Simulation summary

Q: What does PET-OMAD-S (machine-learned potential) give for Br1 Cs2 I5 Si1 (space group No. 107)?
A: The average volume per atom is 39.0 Å3/atom.

Q: What does PET-MAD-S 1.6 (machine-learned potential) give for Li1 Na3 Nb4 O12 (space group No. 5) (+0.75% biaxial strain in the (001) plane)?
A: The average volume per atom is 13.6 Å3/atom.

Task: estimate the r2SCAN+rVV10 result for I1 P1 Ti1 (space group No. 156) (at 1 GPa).
Answer: average volume per atom 23.9 Å3/atom

Q: What does PET-OMat-S (machine-learned potential) give for half-Heusler LiCdP?
A: The average volume per atom is 19.2 Å3/atom.

Q: What does DFT (r2SCAN) give for Al1 Bi1 Ga1 In1 Sb4 (space group No. 40)?
A: The average volume per atom is 34.2 Å3/atom.

Task: estimate the DFT-LDA result for Pb1 S1 Se1 Sn1 (space group No. 25).
Answer: average volume per atom 25.5 Å3/atom

Q: What does rSCAN give for Ba1 Hf2 O6 Sr1 (space group No. 225)?
A: The average volume per atom is 14.1 Å3/atom.

Q: What does PET-OMat-S (machine-learned potential) give for C2 Hf1 Zr1 (space group No. 123)?
A: The average volume per atom is 12.8 Å3/atom.

Q: What does WC give for Ba1 Ni1 S2 (space group No. 129) (+1% uniaxial strain along [001])?
A: The average volume per atom is 21.0 Å3/atom.
When unstrained Ba1 Ni1 S2 (P4/nmm) is measured, the volume is 21.82 Å³/atom (diffraction).

Task: estimate the AM05 result for O8 Sc1 Ta2 Y1 (space group No. 3).
Answer: average volume per atom 12.0 Å3/atom

Q: What does PET-OMAD-S (machine-learned potential) give for Mg3 O5 Zn2 (space group No. 12) (+0.8% biaxial strain in the (001) plane)?
A: The average volume per atom is 9.6 Å3/atom.

Task: estimate the Buckingham (force field) result for TiO2(B) (space group C2/m) (at 4 GPa).
Answer: average volume per atom 11.7 Å3/atom
Measurements on TiO2 (P42/mnm) at ambient pressure find a volume of 10.39 Å³/atom (diffraction).

Task: estimate the DFT (PBEsol) result for Co4 Hf3 Ni2 Si6 (space group No. 22) (+0.5% biaxial strain in the (001) plane).
Answer: average volume per atom 13.2 Å3/atom

Task: estimate the AM05 result for W (space group Im-3m).
Answer: average volume per atom 15.4 Å3/atom
Experimentally, it has a volume of 15.85 Å³/atom (diffraction).

Task: estimate the MACE-MPA-0 (machine-learned potential) result for Cu6PtGa (space group P4/mmm).
Answer: average volume per atom 12.8 Å3/atom

Task: estimate the PET-OMat-S (machine-learned potential) result for Mn3 N1 Pt1 (space group No. 115) (-3.6% biaxial strain in the (001) plane) (remark: doubtful).
Answer: average volume per atom 12.0 Å3/atom
Experimentally, unstrained Mn3 N1 Pt1 (Pm-3m) has a volume of 12.53 Å³/atom (diffraction).

Q: What does PET-OMat-S (machine-learned potential) give for Co1 Cu2 Ni2 (space group No. 166) (-0.5% biaxial strain in the (0001) plane)?
A: The average volume per atom is 11.1 Å3/atom.

Q: What does DFT (PBEsol) give for Al1 O3 Sc1 (space group No. 146) (R3 order with 62% unlike pairs)?
A: The average volume per atom is 10.0 Å3/atom.
In the lab, Al1 O3 Sc1 (Pnma) shows a volume of 9.30 Å³/atom (293 K, diffraction).

Task: estimate the GFN1-xTB (tight binding) result for simple cubic Ge.
Answer: average volume per atom 19.8 Å3/atom
In experiments on Ge (Fd-3m), the volume is 22.63 Å³/atom (298 K, diffraction).

Q: What does DFT (PBEsol) give for Hf1 Li8 O6 (space group No. 148)?
A: The average volume per atom is 8.7 Å3/atom.

Q: What does SevenNet-l3i5+D3(BJ) (machine-learned potential) give for MgCdZn3O5 (space group R3m) (+3% biaxial strain in the (10-10) plane)?
A: The average volume per atom is 13.2 Å3/atom.

Task: estimate the PBE+D3(BJ) result for Bi1 Cu1 O2 (space group No. 99).
Answer: average volume per atom 14.1 Å3/atom

Q: What does rSCAN give for AlN (space group Fm-3m)?
A: The average volume per atom is 8.2 Å3/atom.
When AlN (P63mc) is measured, the volume is 10.43 Å³/atom (diffraction).

Task: estimate the GFN1-xTB (tight binding) result for In4AsN3 (space group P-43m) (+1.5% uniaxial strain along [111]).
Answer: average volume per atom 19.5 Å3/atom